Calculated properties

We ran HSE on the neutral Cs vacancy (V$_\text{Cs}$) in cubic cesium lutetium silver bromide (Cs$_{2}$LuAgBr$_{6}$) (Fm$\bar{3}$m) (30-atom simulation cell) and found that its theoretical widest gap in the density of states around E$_{F}$ is 4.014 eV, its theoretical highest occupied to lowest unoccupied eigenvalue gap is 0.000 eV, its total spin magnetic moment of the cell is 1 Bohr magnetons and its maximum atom-resolved spin moment is 0.080 Bohr magnetons.
We ran HSE on a substitutional Rh dopant (Rh$_\text{Ti}$) (11-fold site) in omega-titanium (1/36 substitution) and found that its electronic DOS in a window of about ±0.4 eV centered on the Fermi energy is 0.633 states/eV per atom.
We ran r²SCAN on monoclinic Cu$_{2}$ZnSiO$_{4}$(010) (C2/m) (5.6 Å thick film) and found that its surface energy is 0.52 J/m2.
When a neutral Sc antisite on the Mg site (Sc$_\text{Mg}$) in orthorhombic intermetallic MgScPt (Pnma) (24-atom cell, chemical potentials of the pure elements) is calculated with PET-OMAD-S (machine-learned potential), the formation enthalpy is -0.20 eV.
We ran LDA on the neutral N self-interstitial (N$_\text{i}$) in hexagonal Ti$_{4}$SnN$_{2}$O (P$\bar{6}$m2) (32-atom simulation cell) and found that its electronic DOS in a window of about ±0.4 eV centered on the Fermi energy is 0.488 states/eV per atom.
When cubic barium calcium yttrium oxide (BaCaY$_{4}$O$_{8}$) (F$\bar{4}$3m) is calculated with GGA-PBEsol, the harmonic average of the effective mass of holes over crystal directions is 1.737 m₀, the Voigt–Reuss–Hill shear modulus is 39.35 GPa, the Hill Young's modulus E$_{H}$ is 106.0 GPa, the largest normal-mode wavenumber at the simulation cell's Brillouin-zone center is 571.5 1/cm, the ΔE$_{mix}$ vs. Fd$\bar{3}$m BaY$_{2}$O$_{4}$ and Fd$\bar{3}$m CaY$_{2}$O$_{4}$ is 9.900 meV atom⁻¹ and the ν$_{VRH}$ is 0.347.
We ran r2SCAN+D3(BJ) on Fe3GeTe2 (P63/mmc) and found that its electronic DOS in a window of about ±0.4 eV centered on the Fermi energy is 0.571 states/eV per atom, its spin polarization near E$_{F}$ is -13.17 % and its maximum atom-resolved spin moment is 2.826 Bohr magnetons. Measurements on it find an ordered moment of 1.625 μB (for Fe, saturation moment per Fe at 0 K).
When cubic intermetallic MgRuNiAl(110) (F$\bar{4}$3m) (8.4 Å thick film) is calculated with GGA-PBEsol, the work function is 4.32 eV.
We ran HISS on the (100) surface of Y4CSn2 (I4/mmm) (4.7 Å film) and found that its theoretical E$_{g}$^dir is 0.812 eV.
We ran PET-OMat-S (machine-learned potential) on CoPt2O6 (P-31m) and found that its Voigt–Reuss–Hill shear modulus is 56.10 GPa, its Hill Young's modulus E$_{H}$ is 147.4 GPa, its elastic modulus C$_{11}$ is 256.8 GPa, its elastic modulus C$_{12}$ is 119.8 GPa, its elastic modulus C$_{13}$ is 89.36 GPa and its elastic modulus C$_{33}$ is 144.7 GPa.
We ran HSE on N replacing O (N$_\text{O}$) (4-fold site) in trigonal sodium barium tantalum oxide (NaBa$_{2}$Ta$_{3}$O$_{9}$) (P$\bar{3}$m1) (1/18 substitution) and found that its ΔE$_{sub}$ is 2.32 eV.
When tetragonal intermetallic PdNi$_{3}$ (P4/mmm) is calculated with MEAM (force field), the lowest zone-center optical phonon frequency (negative if imaginary) is 123.6 1/cm.
When a neutral La vacancy in LaScAl2 (Fm-3m) (32-atom cell, from the pure elements) is calculated with SCAN+rVV10 (remark: doubtful: it includes the strain energy of another functional's geometry), the formation enthalpy is 0.89 eV.
When Ag replacing Zn (Ag$_\text{Zn}$) in zinc(II) selenide (1/16 substitution) is calculated with WC (remark: doubtful: it includes the strain energy of another functional's geometry), the ΔE$_{sub}$ is 1.87 eV.
We ran MACE-MPA-0 (machine-learned potential) on Mn2Ni10AlGa3 (Amm2) and found that its bulk modulus B$_{0}$ is 161 GPa.
When Mo substituting for W in Cr2Hf2WC5 (R-3m) (1 in 4) is calculated with PBEsol+DMFT, the largest screened d-shell local moment in the paramagnetic phase is 1.579 Bohr magnetons and the largest instantaneous d-shell magnetic moment is 2.379 Bohr magnetons.